Within DFT-PBE, ZnNi$_2$LaSi [I4mm] is found to have a volume of 17.1 Å³/atom.

VTi$_3$C$_2$N$_2$ [R3m] was studied in PET-OMAD-S (machine-learned potential), where its volume equals 9.3 Å³/atom.

SnPb$_4$Se$_5$ [I4/mmm] (-0.8% biaxial strain parallel to (001)) was studied in DFT-PBEsol, where its volume equals 27.6 Å³/atom.

LiSbBr$_4$ [R$\bar{3}$m] was studied in rVV10, where its volume equals 27.7 Å³/atom.

Within DFT (LDA), InAlP2 [R3m] (+2.4% uniaxial strain along [11-20]) is found to have a volume of 22.5 Å³/atom.

gamma-TaNO (uniaxial strain ∥ [100]: +0.8%) was studied in MACE-MPA-0 (machine-learned potential), where its volume equals 13.9 Å³/atom. In experiments on unstrained TaNO (C2/m), the volume is 13.51 Å³/atom (diffraction).

Within SevenNet-0 (machine-learned potential), Ni$_8$Ge$_5$Si$_3$ [Pm] is found to have a volume of 13.1 Å³/atom.

B$_5$AlP$_4$As$_2$ [Cm] was studied in DFT-r2SCAN, where its volume equals 13.7 Å³/atom.

α-MoSi2 [I4/mmm] (+1.2% uniaxial strain along [001]) was studied in DFT-PBE, where its volume equals 13.7 Å³/atom. Experiment gives unstrained MoSi2 (I4/mmm) a volume of 13.42 Å³/atom (diffraction).

Within SevenNet-l3i5 (machine-learned potential), C54 TiSi$_2$ [Fddd] (+1% biaxial strain parallel to (001)) is found to have a volume of 14.4 Å³/atom. In experiments on unstrained TiSi2 (Fddd), the volume is 14.14 Å³/atom (diffraction).

Al3Ni2 [P4/mmm] was studied in SevenNet-0 (machine-learned potential), where its volume equals 12.9 Å³/atom.

Within SevenNet-0 (machine-learned potential), ZrFe$_2$BaO$_6$ [R3] is found to have a volume of 12.9 Å³/atom.